DFT results

With PBE, we obtain for the tetragonal Fe$_2$MoTi(110) surface (P4/mmm) (4.2 Å film) a magnetic moment per atom of 0.14 μB per atom.
Calculations on the monoclinic ordered Sc$_{0.6}$Ga$_{0.4}$N(100) surface (C2/m) (13.5 Å film) with PW91 (remark: doubtful: it includes the strain energy of another functional's geometry) yield a specific surface energy of 2.67 J/m^2.
Calculations on CdZnSeTe (R3m) with PBEsol yield a unit-cell edge length a of 4.289 Å and a unit cell dimension c of 20.98 Å.
Calculations on orthorhombic Zn$_2$Cd$_2$Te$_3$Se (Fmm2) with MACE-MPA-0+D3(BJ) (machine-learned potential) yield a V/N of 30.1 Å^3/atom.
With PBE+D3(BJ), we obtain for chalcopyrite copper thiogallate (I$\bar{4}$2d) a V/N of 18.8 Å^3/atom. When CuGaS2 (I-42d) is measured, the volume is 18.72 Å³/atom (diffraction).
With rev-vdW-DF2, we obtain for an atomically thin sheet of hexagonal Sb$_2$Ge$_3$O$_9$ (P6$_3$/m) (1 layer) a formation energy from the elements of -1.53 eV per atom.
Calculations on the monoclinic ordered Mg$_{0.25}$Cd$_{0.75}$O(010) surface (Cm) (7.1 Å film) with LDA yield a conduction band minimum below the vacuum level of 5.19 eV.
With rev-vdW-DF2, we obtain for silicon-site antimony (Sb$_{\mathrm{Si}}$) in fluorite-type cobalt disilicide (Fm$\bar{3}$m) (1 in 16) (remark: doubtful: it includes the strain energy of another functional's geometry) a ΔE$_{sub}$ of 1.95 eV.
Calculations on the orthorhombic NiCoSi$_2$(010) surface (Pmc2$_1$) (11.7 Å film) with PBE yield a mean nearest-neighbor separation of 2.255 Å, a film thickness (nucleus to nucleus) of 10.67 Å and a shortest nearest-neighbor distance of 2.208 Å.
Calculations on hexagonal Ag$_3$Li (P6$_3$/mmc) with r2SCAN yield a unit-cell edge length a of 5.711 Å and a unit cell dimension c of 4.697 Å.
Calculations on monoclinic Zn$_6$CdMgO$_8$ (Cm) with r2SCAN yield a m$_e$* of 0.20 m_e.
With PET-OMat-S (machine-learned potential), we obtain for the AuCu3-type Pd$_3$Sc(111) surface (9.1 Å film) a specific surface energy of 1.36 J/m^2.
With r2SCAN, we obtain for a neutral oxygen vacancy (V$_{\mathrm{O}}$) (site 2 of 2) in tetragonal TaKRb$_2$O$_8$ (I$\bar{4}$2m) (24-atom cell, from the pure elements) (remark: doubtful: it includes the strain energy of another functional's geometry) a formation enthalpy of -0.04 eV.
With PBEsol, we obtain for beta-mercury(II) sulfide (remark: doubtful) a formation energy from the elements of -0.22 eV per atom. Measurements on it find a formation enthalpy of -53.6 kJ/mol (metacinnabar, 298 K).
With PBE0@PBE, we obtain for the cubic CsO$_4$Cl(001) surface (F$\bar{4}$3m) (16.2 Å film) a conduction band minimum below the vacuum level of 0.68 eV.
With PW91, we obtain for nitrogen-site silicon (Si$_{\mathrm{N}}$) in tetragonal Li$_2$CN$_2$ (dilithium cyanamide) (I4/mmm) (1 in 18) a total spin magnetic moment of the cell of 1 Bohr magnetons and a largest on-site spin moment of 0.205 Bohr magnetons.
With PBEsol, we obtain for Fe2CoPd (P4/mmm) a DOS within ~0.2 eV of E$_F$ of 0.754 states/eV per atom, a mean carrier speed at the Fermi energy of 3.306 10⁵ m/s, a spin polarization P close to the Fermi level of -60.93 %, a polycrystalline shear modulus in the Voigt-Reuss-Hill approximation of 83.35 GPa, a Young's modulus (Voigt–Reuss–Hill average) of 219.9 GPa and an elastic modulus C$_{11}$ of 317.8 GPa.
With PBE, we obtain for the (101) surface of RuNiSi4 (P4/mmm) (9.6 Å film) an E$_{vac}$ − E$_F$ of 4.97 eV.
Calculations on a film with its surfaces parallel to the (001) planes of ordered PtGe$_{0.5}$Si$_{0.5}$ (about 7 Å thick (on the ordered crystal's own axes), with Sn for the outermost Ge) with r2SCAN+rVV10 yield a DOS within ~0.2 eV of E$_F$ of 0.334 states/eV per atom.
With vdW-DF-cx, we obtain for the monoclinic AgPS$_3$(110) surface (C2/m) (11.3 Å film) (remark: doubtful: it includes the strain energy of another functional's geometry) a specific surface energy of 0.21 J/m^2.
With SevenNet-l3i5 (machine-learned potential), we obtain for monoclinic NiPtCoFe (P2/m) a compression modulus of 197 GPa.
With PBEsol, we obtain for selenium-site antimony (Sb$_{\mathrm{Se}}$) (3-fold site) in a sheet of Bi$_2$Se$_3$ (dibismuth triselenide) (8.33% Sb) (remark: doubtful) an E$_{vac}$ − E$_F$ of 5.49 eV.
Calculations on the (001) surface of Pb3SSe2 (Immm) (12.8 Å film) with r2SCAN yield a calculated energy gap of 1.22 eV.
With PBE, we obtain for WVO4 (Cmmm) a unit-cell edge length a of 6.641 Å, a unit cell dimension b of 6.848 Å, a unit cell dimension c of 2.857 Å, a density ρ of 7.638 g/cm³, a mean nearest-neighbor separation of 1.965 Å and a shortest nearest-neighbor distance of 1.943 Å.